First-principles data

At the TASK level, MgCN2 (space group R-3m) (+0.75% biaxial strain in the (0001) plane) shows a computed band gap of 5.41 eV.
At the DD-r²SCANH level, trigonal Bi₂O₂S (space group P3̄m1, trigonal) (biaxial ε∥ = +2%, (0001) plane) shows a computed band gap of 2.33 eV.
At the MN15-L level, tetragonal CdCN₂ (space group I4̄2d, tetragonal) (biaxial ε∥ = +1.5%, (100) plane) shows a computed band gap of 2.15 eV.
At the HSE06 hybrid DFT level, hexagonal Lu₂CN₂O₂ (space group P6₃/mmc, hexagonal) (lattice parameters set to Y₂CN₂O₂ values) shows a computed band gap of 5.02 eV.
According to HSE06 hybrid DFT, KAlSiO4 (space group I-4) (+3.6% biaxial strain in the (110) plane, other dimensions held) has a computed band gap of 6.00 eV.
At the GW (G0W0 from HSE06) level, cubic YPdAs (space group F4̄3m, cubic) shows a computed band gap of 0.75 eV.
According to r2SCAN meta-GGA, tetragonal ordered Hf₀.₅Ti₀.₅Al (space group P4/mmm, tetragonal) ([001], [110] shear strain component = +1.5%) has a computed band gap of 0.00 eV.
According to MS-PBEl, rock-salt YAs (space group Fm3̄m, cubic) has a computed band gap of 0.00 eV.
At the AM05 level, tetragonal Mo₄N₃ (space group I4/mmm, tetragonal) shows a computed band gap of 0.00 eV.
At the HSE12s level, trigonal As₂Se₃ (space group P3̄m1, trigonal) (at p = 4 GPa) shows a computed band gap of 0.60 eV. Experimentally, As2Se3 (amorphous) at ambient pressure has an optical gap of 1.8 eV (approximate).
According to HSE06 hybrid DFT, monoclinic Cs₂Al₂As₂S (space group C2/m, monoclinic) (at p = 4 GPa) has a computed band gap of 2.23 eV.
At the HSE06 hybrid DFT level, CaZrGe2O7 (space group C2) shows a computed band gap of 6.00 eV.
According to r2SCAN meta-GGA, rhombohedral Ga₃AlBAs₅ (space group R3m, rhombohedral) (lattice parameters set to Ga₃AlBP₅ values) has a computed band gap of 0.54 eV.
At the rSCAN level, hexagonal W₄ZnGeC₂ (space group P6̄m2, hexagonal) shows a computed band gap of 0.00 eV.
At the HSE06 hybrid DFT level, tetragonal SrPbBr₂Cl₂ (space group P4̄m2, tetragonal) shows a computed band gap of 3.79 eV.
At the HSE06 hybrid DFT level, orthorhombic LuTaN₂O (space group Pmc2₁, orthorhombic) shows a computed band gap of 2.53 eV.
According to HISS, orthorhombic PbMgSnSe₃ (space group Imm2, orthorhombic) has a computed band gap of 0.85 eV.
According to HSE06 hybrid DFT, MoSSe (space group Pnma) (on the lattice of ZrSSe) has a computed band gap of 0.00 eV. When MoSSe (P3m1) is measured, the band gap is 1.96 eV (film, 1 layer, 13 K, scanning tunnelling spectroscopy).
At the DFT (PBEsol) level, trigonal Cd₃STe₂ (space group P3̄m1, trigonal) shows a computed band gap of 0.00 eV.
According to HSE06 hybrid DFT, rhombohedral ordered Ga₀.₈Al₀.₂P (space group R3m, rhombohedral) has a computed band gap of 2.27 eV.
At the TM level, cubic RuZn₆ (space group Fm3̄m, cubic) shows a computed band gap of 0.00 eV.
According to GW (G0W0 from HSE06), tetragonal ordered Mg₀.₂₅Zn₀.₇₅O (space group I4̄2m, tetragonal) has a computed band gap of 3.81 eV. Measurements on Mg0.25Zn0.75O (alloy, P63mc) find a band gap of 3.83 eV (film, optical absorption).
At the SG4 level, cubic RbTaF₆ (space group Fm3̄m, cubic) (under uniaxial strain of +2% in the [001] direction, other dimensions fixed) shows a computed band gap of 6.54 eV.
According to HSE06 hybrid DFT, triclinic TlTeS (space group P1, triclinic) (biaxial ε∥ = +1.5%, (001) plane) has a computed band gap of 1.67 eV.